DFT results

According to PBEsol, K2HgSiS4 in I-42m has a lowest optical phonon frequency at Γ (imaginary shown as negative) of 36.58 cm^-1, an average high-frequency dielectric constant of 4.856 and an orientationally averaged refractive index in the long-wavelength limit of 2.204. According to r2SCAN, HfLuO$_6$Sb in P312 (remark: without LO-TO splitting) has a top zone-centre optical mode of 677 cm^-1. According to HSE06+D3(BJ), CdI2-type silicon disulfide has a calculated lowest direct band-gap energy E$_{dir}$ of 2.881 eV. According to HSE06, delafossite AgInO2 in R-3m (remark: without LO-TO splitting) has a top zone-centre optical mode of 616 cm^-1. Experiment gives it a highest zone-centre phonon of 614 cm⁻¹ (3-layer polytype, powder, Raman). At the PBEsol+DMFT level, Ti$_2$WZn in Fm-3m shows a largest persistent d-electron local moment in the paramagnet of 0.117 Bohr magnetons, an instantaneous d-shell moment (maximum over sites) of 1.631 Bohr magnetons and a quasiparticle mass enhancement 1/Z of 1.096. At the r²SCAN+rVV10 level, MoSe$_4$W in R3m (lattice parameters set to WMoS$_4$ values) shows an average nearest-neighbor distance ⟨d$_{NN}$⟩ of 2.493 angstrom and an average distance from the Se site to its 3 nearest neighbors of 2.493 angstrom. At the r2SCAN level, Au2Cu2SnBi in I4mm shows a formation energy per atom of 0.00 eV atom⁻¹. At the HSE06 level, AsGa$_3$InP$_3$ in R3m shows a calculated bandgap of 1.61 eV. At the PBEsol level, MgZn$_5$ in R32 shows a density of states N(E) averaged over approximately E$_F$ ± 0.2 eV of 0.232 states/eV per atom, a direction-averaged Drude plasma frequency of 7.590 eV, a Drude ħω_p (ab-plane component) of 6.509 eV, a ħω_p,c of 9.386 eV, a direction-averaged resistivity scaling figure of merit (ρ$_{0λ}$) of 10.68 10⁻¹⁶ Ω m² and an in-plane ρ$_0$ × λ (⊥ c) of 13.37 10⁻¹⁶ Ω m². According to HSE12, LuSe$_8$V$_2$Y in I-4 has a calculated bandgap of 1.16 eV. According to HSE06, B2 LiPd has a calculated bandgap of 0.00 eV. At the HISS+SOC level, AuGeLa in P-6m2 shows a V/N of 23.9 Å³/atom. When AuGeLa (P63mc) is measured, the volume is 23.45 Å³/atom (diffraction). According to GW (G0W0 from r²SCAN), NbRb$_3$SeTe$_3$ in R3m (-1.2% (0001) biaxial strain) has a calculated lowest direct band-gap energy E$_{dir}$ of 2.609 eV. At the rVV10 level, PbO in I4/m (+1.2% shear strain between [100] and [001]) shows a calculated bandgap of 0.97 eV. In the lab, unstrained PbO (litharge (α, tetragonal), P4/nmm) shows a band gap of 1.9 eV. According to SOGGA, CsCdBiBr6 in P312 has a V/N of 40.3 Å³/atom. At the HSE06 level, AlB2-type scandium diboride (-1.6% (0001) biaxial strain) shows a calculated bandgap of 0.00 eV. In the lab, unstrained ScB2 (P6/mmm) shows a band gap of 0 eV (a metal, no gap). At the optB88-vdW level, AgTaTiW in P4mm shows a formation energy per atom of 0.06 eV atom⁻¹. At the HSE12 level, Hf$_2$N$_2$Se in P-3m1 shows a calculated bandgap of 1.69 eV. At the GW (G0W0 from r²SCAN) level, CuSe$_2$Y in C2/m shows a calculated bandgap of 1.84 eV. At the r2SCAN level, TaCoGe in P63mc shows a formation energy per atom of -0.35 eV atom⁻¹. According to PBEsol, BeTe$_4$Zn$_3$ in P-43m (+1.5% (001) biaxial strain) has a static dielectric constant ε$_0$ of 10.9. At the HSE06 level, Mg$_4$N$_{12}$P$_6$S in I-43m shows a V/N of 12.3 Å³/atom. In the lab, it shows a volume of 12.37 Å³/atom (diffraction). At the HSE06 level, FePt$_2$Sb in I4/mmm (lattice parameters set to FeRh$_2$Sb values) shows a calculated bandgap of 0.00 eV. According to PBEsol, Ni$_2$P$_2$Sc in P-3m1 has an incompressibility of 144 GPa.